Computed values

Compound & Symmetry & Case & Functional & Atomic volume [Å^3/atom] & observed \\
\hline
Sn3S5Se & P3m1 & +2% uniaxial strain along [11-20] & PET-OMAD-S+D3(BJ) (machine-learned potential) & 21.6 & - \\
cubic lead titanate & Pm-3m, cubic & relaxed from Pm-3m & r2SCAN & 12.2 & PbTiO3 (P4mm): volume = 12.66 Å³/atom (90 K, diffraction) \\
rock-salt NaF & Fm-3m & - & PBEsol & 12.5 & volume = 12.49 Å³/atom (341 K, diffraction) \\
rhombohedral perovskite lanthanum aluminate & - & - & PBE & 11.2 & volume = 11.05 Å³/atom (diffraction) \\
WMo3Te8 & Imm2 & at 4.5 GPa & optB88-vdW & 24.8 & - \\
GeSi₂O₆ & C2, monoclinic & uniaxial [001] strain of -1% & PET-OMat-S (machine-learned potential) & 13.6 & - \\
NiPd & R-3m & - & PBEsol & 12.7 & - \\
TiVO₄ & P2₁/c, monoclinic & - & PBEsol & 10.0 & - \\